Crystal; Symmetry; experimental value; Method; Result
Pd2PtZn4; Cmmm, No. 65; -; r²SCAN; volume 15.3 Å³/atom
Ba4CaCl10; R-3m, No. 166; -; r²SCAN+rVV10; distance to the next valence band 0.10 eV
YPd; Cmcm, No. 63; -; r²SCAN; "electrons per atom (filled shells, Y 4d) 1.9; band centre from the Fermi level (filled shells, Y 4d) -2.23 eV; electrons per atom (filled shells, Pd 4d) 9.3; band centre from the Fermi level (filled shells, Pd 4d) -3.41 eV"
NaMgF3; Cmcm; bulk modulus = 54 GPa (powder, high-pressure XRD equation of state extrapolated to zero pressure); r²SCAN; "gap slope with pressure 97.2 meV/GPa; theoretical gap slope with log volume -6.87 eV; theoretical least direct gap slope with log volume -6.87 eV; hydrostatic bulk modulus 70.6 GPa"
NaSrLaF6; P3, No. 143; -; r²SCAN shifted to the HSE06 gap; "refractive index at 589 nm (across c) 1.50; refractive index at 589 nm (along c) 1.51"
Rh3GaB; P63/mmc; -; r²SCAN; volume 12.8 Å³/atom
Mg2CoSn2; C2/c, No. 15; -; r²SCAN; "mean Bader charge (Mg) 1.50 e; mean Bader charge (Co) -1.04 e; mean Bader charge (Sn) -0.98 e"
NiOsF6; R-3, No. 148; -; HSE06; theoretical band gap 2.25 eV